Calculated properties

Cd3F2Br4 (I4/mmm) by HSE06@PBE -> computed band-gap energy 2.99 eV
Ruddlesden-Popper Sr2SnO4 (I4/mmm), -1.6% biaxial strain in the (110) plane by mBJ -> computed band-gap energy 4.62 eV; vs measured: unstrained Sr2SnO4 (Cmce): optical gap 4.6 eV (roughly, at an unstated temperature, by optical absorption)
Mo<sub>4</sub>GaSe<sub>8</sub> (F-43m), biaxially strained by -0.8% in the (001) plane by DFT-LDA (remark: doubtful: the smearing may have much effect on the result) -> maximum spin magnetic moment on a single atom 0.000 Bohr magnetons
ordered ZnSe<sub>0.5</sub>S<sub>0.5</sub> (P-4m2) by GGA-PBE -> average volume per atom 21.7 Å³/atom
SnSiC2 (P3m1), P3m1 order with 12% unlike pairs by GGA-PBE (remark: doubtful: it includes the strain energy of another functional's geometry) -> heat of formation 0.49 eV per atom
ordered In<sub>0.2</sub>Ga<sub>0.8</sub>As (R3m), uniaxial [1-100] strain of +1.6% by GGA-PBE -> length of lattice vector a 4.173 angstrom, unit-cell parameter c 50.52 angstrom, ρ 5.076 g/cm^3, mean nearest-neighbour (NN) spacing 2.504 angstrom, shortest center-to-vertex distance in the Ga coordination polyhedron 2.481 angstrom, longest center-to-vertex distance in the Ga coordination polyhedron 2.538 angstrom
MnS (R-3m) by r²SCAN -> average volume per atom 17.2 Å³/atom; vs measured: MnS (F-43m): volume 21.95 Å³/atom (diffraction)
Zr4As5P3 (Pm) by GGA-PBEsol -> D(E) averaged from about 0.4 eV below to about 0.4 eV above E<sub>F</sub> 0.181 states/eV per atom
marcasite FeS<sub>2</sub>, biaxially strained by +1.5% in the (001) plane by GGA-PBE (remark: doubtful) -> average high-frequency dielectric constant 21.39, static refractive index n(0) averaged over directions 4.625; vs measured: unstrained FeS2 (Pa-3): electronic permittivity 21.32 (infrared reflectivity oscillator fit); unstrained FeS2 (pyrite type, Pa-3): refractive index 2.5 (at 496 nm)
HfTiO4 (P-4m2) by GGA-PBE -> ρ 7.470 g/cm^3, mean nearest-neighbour (NN) spacing 1.988 angstrom, length of lattice vector a 3.507 angstrom, unit-cell parameter c 5.248 angstrom, mean distance between the titanium site and the 4 closest atoms 1.962 angstrom; vs measured: HfTiO4 (Pbcn): density 7.21 g/cm³
TiCrSe2 (P-3m1), on the lattice of TiMoSe2 by GGA-PBE -> mean nearest-neighbour (NN) spacing 2.584 angstrom, mean distance between the chromium site and the 6 closest atoms 2.571 angstrom
ordered GeS<sub>0.125</sub>Se<sub>0.875</sub> (Pm), +2.4% (001) biaxial strain, out-of-plane dimension fixed by HSE06@PBE -> computed band-gap energy 1.55 eV
MgNiPBr (Pmm2) by MACE-MPA-0 (machine-learned potential) (remark: doubtful: it relaxed to a cell whose proportions differ from the given one's by over 8%) -> heat of formation -0.46 eV per atom
NiAg<sub>2</sub>Cu<sub>4</sub> (I4mm), biaxially strained by -1.5% in the (001) plane by revTPSS -> D(E) averaged from about 0.2 eV below to about 0.2 eV above E<sub>F</sub> 0.366 states/eV per atom
MgSnN<sub>2</sub> (R3m) by GGA-PBE -> length of lattice vector a 3.439 angstrom, unit-cell parameter c 16.96 angstrom, ρ 4.907 g/cm^3, mean nearest-neighbour (NN) spacing 2.065 angstrom, shortest center-to-vertex distance in the Sn coordination polyhedron 2.010 angstrom, longest center-to-vertex distance in the Sn coordination polyhedron 2.162 angstrom
ordered Sn<sub>0.25</sub>Ge<sub>0.75</sub>C (R-3m) by DFT-LDA (remark: doubtful: it includes the strain energy of another functional's geometry) -> heat of formation 0.65 eV per atom